Calculated properties

Within PET-OMAD-S (machine-learned potential), ordered In0.5Ga0.5P0.5As0.5 (#8) is found to have a volume of 24.1 Å³/atom.
Within SevenNet-0 (machine-learned potential), the (100) face of rutile-type ZrO2 (9.7 Å thick film) is found to have a surface energy of 1.04 J/m2. Measurements on ZrO2 (monoclinic, P21/c) find a mean surface energy of 2.9 J/m² (surface enthalpy, hydrated surface, averaged over facets, calorimetry on nanoparticles).
A (001) surface slab of MoSi2 (~8 Å thick, outermost Si replaced by Ge) was studied in LDA, where its calculated band gap equals 0.00 eV.
Within PBE, In3Sn (#8) is found to have a calculated band gap of 0.00 eV. As measured, In3Sn (I4/mmm) has a band gap of 0 eV (a metal, no gap).
Within PBE, the (010) face of TiGeO4 (#65) (9.6 Å thick film) is found to have a surface energy of 0.98 J/m2.
Within PBEsol, a (111) film of Pd (about 11 Å thick, with Au for the outermost Pd) is found to have a density of states within about 0.2 eV of the Fermi level of 1.228 states/eV per atom.
Within PW91, Nb6AlIr (#200) is found to have a volume of 17.5 Å³/atom.
Within PBEsol, the (100) surface of γ-P3N5 (Imm2) (6.5 Å film) is found to have a work function of 6.55 eV.
Within PBE+D3, ordered Ge0.25Sn0.25Si0.5O2 (#143) is found to have a mean electron effective mass of 0.57 m_e.
Within PBE, In3GaTe4 (I422) (remark: doubtful: the cell and its end members may not have kept one structure) is found to have an energy of mixing from InTe and GaTe in the I4/mcm structure of 25.89 meV/atom.
The (010) face of ordered CdS0.75Se0.25 (#8) (10.6 Å thick film) was studied in PBE, where its electron affinity equals 4.36 eV.
YNi2Ge2 (#139) was studied in MACE-MPA-0 (machine-learned potential), where its formation energy equals -0.70 eV/atom.
scheelite-type LuVO4 was studied in PBEsol, where its volume equals 11.2 Å³/atom. Experimentally, LuVO4 (I41/amd) has a volume of 12.80 Å³/atom (298 K, diffraction).
Within optB88-vdW, the (100) face of C49 TiSi2 (7.0 Å thick film) is found to have a work function of 4.40 eV. When TiSi2 (Fddd) is measured, the work function is 3.95 eV.
Within PBEsol, ordered Cd0.2Zn0.8S (#160) is found to have a formation energy of -0.76 eV/atom.
Within PBE, Mg5Al2 (#12) is found to have a density of states within about 0.4 eV of the Fermi level of 0.384 states/eV per atom.